PET-OMAD-S (machine-learned potential) gives ZrAu4 [I4/m] a second-order elastic constant C44 of 62.77 GPa, a ν_VRH of 0.377, a longitudinal wave velocity of the polycrystalline aggregate of 3.512 km/s, a speed of sound (shear waves, polycrystal) of 1.562 km/s and a Debye temperature from elastic constants of 202.2 K.
rigid-ion Morse (force field) predicts that Mg4ScAlO7 [P63/mmc] has a second-order elastic constant C44 of 41.07 GPa, a ν_VRH of 0.356, a longitudinal wave velocity of the polycrystalline aggregate of 8.287 km/s, a speed of sound (shear waves, polycrystal) of 3.916 km/s and a Debye temperature from elastic constants of 583.6 K.
SevenNet-l3i5 (machine-learned potential) predicts that Ti4MnMoNi2 [P4/mmm] has a second-order elastic constant C44 of 46.11 GPa, a ν_VRH of 0.388, a longitudinal wave velocity of the polycrystalline aggregate of 5.918 km/s, a speed of sound (shear waves, polycrystal) of 2.529 km/s and a Debye temperature from elastic constants of 352.1 K.
DFT-LDA predicts that PtS2 [P63mc] (cell parameters taken from PbS2) (remark: doubtful: it relaxed to a cell whose proportions differ from the given one's by over 8%) has a second-order elastic constant C44 of 8.70 GPa.
SevenNet-0 (machine-learned potential) gives YSc2Al2N5 [R3m] a second-order elastic constant C44 of 101.7 GPa, a ν_VRH of 0.348, a longitudinal wave velocity of the polycrystalline aggregate of 8.453 km/s, a speed of sound (shear waves, polycrystal) of 4.079 km/s and a Debye temperature from elastic constants of 614.5 K.
Stillinger-Weber (force field) gives 9R-ZnS [R3m] a second-order elastic constant C44 of 20.41 GPa, a ν_VRH of 0.372, a longitudinal wave velocity of the polycrystalline aggregate of 5.159 km/s, a speed of sound (shear waves, polycrystal) of 2.327 km/s and a Debye temperature from elastic constants of 289.1 K. Experimentally, ZnS (F-43m) has a Poisson's ratio of 0.32 (295 K, Voigt-Reuss-Hill average of measured elastic constants) and a transverse speed of sound of 2.776 km/s (295 K, Voigt-Reuss-Hill average of measured elastic constants). Experimentally, ZnS (phase not stated) has a longitudinal speed of sound of 5.51 km/s. Experimentally, ZnS (zinc blende, F-43m) has a Debye temperature of 329 K (from elastic constants).
MACE-MPA-0 (machine-learned potential) gives LaFeSi3 [I4mm] a second-order elastic constant C44 of 72.84 GPa, a ν_VRH of 0.289, a longitudinal wave velocity of the polycrystalline aggregate of 6.420 km/s, a speed of sound (shear waves, polycrystal) of 3.497 km/s and a Debye temperature from elastic constants of 451.1 K.
PET-OMat-S (machine-learned potential) gives ordered Hg0.25Cd0.75S0.5Se0.5 [R3m] a second-order elastic constant C44 of 14.05 GPa, a ν_VRH of 0.348, a longitudinal wave velocity of the polycrystalline aggregate of 3.513 km/s, a speed of sound (shear waves, polycrystal) of 1.695 km/s and a Debye temperature from elastic constants of 186.4 K.
PET-OMat-S (machine-learned potential) gives WB2 [R-3m] a second-order elastic constant C44 of 242.9 GPa, a ν_VRH of 0.210, a longitudinal wave velocity of the polycrystalline aggregate of 7.151 km/s, a speed of sound (shear waves, polycrystal) of 4.331 km/s and a Debye temperature from elastic constants of 671.3 K.
SevenNet-l3i5 (machine-learned potential) predicts that BaPtN [P42/mmc] has a second-order elastic constant C44 of 38.08 GPa, a ν_VRH of 0.261, a longitudinal wave velocity of the polycrystalline aggregate of 4.146 km/s, a speed of sound (shear waves, polycrystal) of 2.359 km/s and a Debye temperature from elastic constants of 283.5 K.
PET-OMat-S (machine-learned potential) gives Ti2Ru2CoCuAl2 [P-4m2] a second-order elastic constant C44 of 103.7 GPa, a ν_VRH of 0.306, a longitudinal wave velocity of the polycrystalline aggregate of 6.295 km/s, a speed of sound (shear waves, polycrystal) of 3.330 km/s and a Debye temperature from elastic constants of 464.8 K.
PET-OMat-S (machine-learned potential) gives Mg2LuAu2Ga2 [R-3m] a second-order elastic constant C44 of 33.71 GPa, a ν_VRH of 0.305, a longitudinal wave velocity of the polycrystalline aggregate of 3.571 km/s, a speed of sound (shear waves, polycrystal) of 1.891 km/s and a Debye temperature from elastic constants of 232.9 K.
GGA-PBEsol predicts that In4NP3 [P3m1] has a second-order elastic constant C44 of 26.45 GPa, a ν_VRH of 0.318, an estimated Vickers hardness (empirical correlation) of 4.620 GPa, a longitudinal wave velocity of the polycrystalline aggregate of 4.712 km/s, a speed of sound (shear waves, polycrystal) of 2.434 km/s and a Debye temperature from elastic constants of 286.3 K.
EAM (force field) predicts that Cu5Pt3 [P4/mmm] has a second-order elastic constant C44 of 76.10 GPa, a ν_VRH of 0.377, a longitudinal wave velocity of the polycrystalline aggregate of 3.882 km/s, a speed of sound (shear waves, polycrystal) of 1.723 km/s and a Debye temperature from elastic constants of 251.0 K.
GGA-PBEsol gives InAlPBi [P3m1] a second-order elastic constant C44 of 18.79 GPa, a ν_VRH of 0.301, a longitudinal wave velocity of the polycrystalline aggregate of 3.889 km/s, a speed of sound (shear waves, polycrystal) of 2.075 km/s and a Debye temperature from elastic constants of 226.1 K.
MEAM (force field) predicts that Mn6CoNi3 [P4mm] has a second-order elastic constant C44 of 66.80 GPa, a ν_VRH of 0.342, a longitudinal wave velocity of the polycrystalline aggregate of 5.394 km/s, a speed of sound (shear waves, polycrystal) of 2.642 km/s and a Debye temperature from elastic constants of 387.9 K.
SevenNet-0 (machine-learned potential) gives Nb2Co8NiAl [P3m1] a second-order elastic constant C44 of 9.10 GPa and a ν_VRH of 0.431.
SevenNet-0 (machine-learned potential) gives Sr2Zn7Al [P-4m2] a second-order elastic constant C44 of 15.44 GPa, a ν_VRH of 0.383, a longitudinal wave velocity of the polycrystalline aggregate of 3.427 km/s, a speed of sound (shear waves, polycrystal) of 1.491 km/s and a Debye temperature from elastic constants of 182.5 K.
MACE-MPA-0 (machine-learned potential) predicts that Ca2MgO3 [P-3m1] has a second-order elastic constant C44 of 78.55 GPa, a ν_VRH of 0.231, a longitudinal wave velocity of the polycrystalline aggregate of 8.008 km/s, a speed of sound (shear waves, polycrystal) of 4.737 km/s and a Debye temperature from elastic constants of 671.8 K.
PET-OMat-S (machine-learned potential) predicts that Mo4CrMn3 [P4/mmm] has a second-order elastic constant C44 of 75.63 GPa, a ν_VRH of 0.342, a longitudinal wave velocity of the polycrystalline aggregate of 5.706 km/s, a speed of sound (shear waves, polycrystal) of 2.799 km/s and a Debye temperature from elastic constants of 393.5 K.
SevenNet-l3i5 (machine-learned potential) predicts that Nb5W4Cr [P4/mmm] has a second-order elastic constant C44 of 43.15 GPa, a ν_VRH of 0.406, a longitudinal wave velocity of the polycrystalline aggregate of 4.968 km/s, a speed of sound (shear waves, polycrystal) of 1.975 km/s and a Debye temperature from elastic constants of 260.3 K.
SevenNet-l3i5 (machine-learned potential) gives MgCdO2 [P4/nmm] a second-order elastic constant C44 of 54.61 GPa, a ν_VRH of 0.316, a longitudinal wave velocity of the polycrystalline aggregate of 5.978 km/s, a speed of sound (shear waves, polycrystal) of 3.101 km/s and a Debye temperature from elastic constants of 453.1 K.
HSE gives Sr2AuCuP2 [P-6m2] a second-order elastic constant C44 of 37.64 GPa, a ν_VRH of 0.232, a longitudinal wave velocity of the polycrystalline aggregate of 4.534 km/s, a speed of sound (shear waves, polycrystal) of 2.678 km/s and a Debye temperature from elastic constants of 314.7 K.
MACE-MPA-0 (machine-learned potential) gives Sc3Au4 [I4/mmm] (on the lattice of Sc3Cu4) a second-order elastic constant C44 of 102.8 GPa and a ν_VRH of 0.366.
PET-OMat-S (machine-learned potential) predicts that CoIr4Zn [P4/mmm] has a second-order elastic constant C44 of 108.9 GPa, a ν_VRH of 0.278, a longitudinal wave velocity of the polycrystalline aggregate of 4.795 km/s, a speed of sound (shear waves, polycrystal) of 2.658 km/s and a Debye temperature from elastic constants of 366.6 K.
PET-MAD-S 1.6 (machine-learned potential) gives Hf4B2GeZn [P-6m2] a second-order elastic constant C44 of 59.31 GPa, a ν_VRH of 0.281, a longitudinal wave velocity of the polycrystalline aggregate of 4.155 km/s, a speed of sound (shear waves, polycrystal) of 2.295 km/s and a Debye temperature from elastic constants of 295.5 K.
r²SCAN gives MgTaRuCu [F-43m] a second-order elastic constant C44 of 84.81 GPa, a ν_VRH of 0.356, a longitudinal wave velocity of the polycrystalline aggregate of 4.913 km/s, a speed of sound (shear waves, polycrystal) of 2.324 km/s and a Debye temperature from elastic constants of 315.7 K.
GFN1-xTB (tight binding) predicts that Ir8Cu [I4/mmm] has a second-order elastic constant C44 of 59.12 GPa, a ν_VRH of 0.331, a longitudinal wave velocity of the polycrystalline aggregate of 3.628 km/s, a speed of sound (shear waves, polycrystal) of 1.823 km/s and a Debye temperature from elastic constants of 245.3 K.
EAM (force field) predicts that MoNi3Ag4 [R3m] has a second-order elastic constant C44 of 34.59 GPa, a ν_VRH of 0.358, a longitudinal wave velocity of the polycrystalline aggregate of 4.252 km/s, a speed of sound (shear waves, polycrystal) of 2.000 km/s and a Debye temperature from elastic constants of 270.0 K.
MACE-MPA-0 (machine-learned potential) gives GdPdAl [P-62m] a second-order elastic constant C44 of 49.93 GPa, a ν_VRH of 0.318, a longitudinal wave velocity of the polycrystalline aggregate of 4.007 km/s, a speed of sound (shear waves, polycrystal) of 2.072 km/s and a Debye temperature from elastic constants of 251.4 K.
GGA-PBEsol predicts that KTlHg2Sb2 [P-3m1] has a second-order elastic constant C44 of 12.11 GPa, a ν_VRH of 0.282, a longitudinal wave velocity of the polycrystalline aggregate of 2.345 km/s, a speed of sound (shear waves, polycrystal) of 1.292 km/s and a Debye temperature from elastic constants of 135.4 K.
PET-OMat-S (machine-learned potential) predicts that KFeF6 [R-3] has a second-order elastic constant C44 of 6.32 GPa, a ν_VRH of 0.337, a longitudinal wave velocity of the polycrystalline aggregate of 3.074 km/s, a speed of sound (shear waves, polycrystal) of 1.524 km/s and a Debye temperature from elastic constants of 205.5 K.